## tetragonal RbGa3 (I-4m2, tetragonal), -2.4% biaxial strain in the (100) plane
PBE results
volume per atom: 25.5 Å³/atom

## hexagonal CsBa2 (P63/mmc, hexagonal)
LDA results
remark: doubtful
volume per atom: 67.5 Å³/atom

## orthorhombic WTaIr2Co4 (Amm2, orthorhombic)
PBEsol results
volume per atom: 12.6 Å³/atom

## monoclinic La2PbSnS6 (P21/c, monoclinic)
PBEsol results
volume per atom: 24.5 Å³/atom

## LaAlO3 (I4/mcm)
PBEsol results
volume per atom: 10.8 Å³/atom
experimental value: LaAlO3 (Pm-3m): volume = 11.11 Å³/atom (diffraction)

## orthorhombic Sn2SSe (Pmc21, orthorhombic)
r2SCAN+rVV10 results
volume per atom: 26.0 Å³/atom

## rhombohedral ZrRuN2 (R-3m, rhombohedral)
PBEsol results
volume per atom: 10.4 Å³/atom

## orthorhombic In2GaN3 (Imm2, orthorhombic)
PBEsol results
volume per atom: 14.0 Å³/atom